First-principles data

Formula & Symmetry & System & Theory & Result & experiment \\
\hline
UBa$_{2}$P$_{2}$O$_{10}$ & C2/m & +0.75% (100) biaxial strain & hybrid DFT (HSE06) & lattice constant a 12.56 Å; lattice constant b 5.545 Å; lattice constant c 7.095 Å; density 5.065 g/cm³; mean distance to the nearest neighbour 1.729 Å; shortest distance from Ba to its first shell of neighbours 2.646 Å & UBa2P2O10 (C2/m): a = 12.602, b = 5.388, c = 6.953 Å (293 K, X-ray diffraction, on the paper's own axes) \\
lead oxide (PbO$_{2}$) & I4$_{1}$/amd & - & DFT (r2SCAN) & lattice constant a 4.228 Å; lattice constant c 10.75 Å; density 8.271 g/cm³; mean distance to the nearest neighbour 2.171 Å; shortest distance from O to its first shell of neighbours 2.171 Å; longest distance from O to its first shell of neighbours 2.176 Å & PbO2 (P42/mnm): density 9.37 g/cm³ (298 K) \\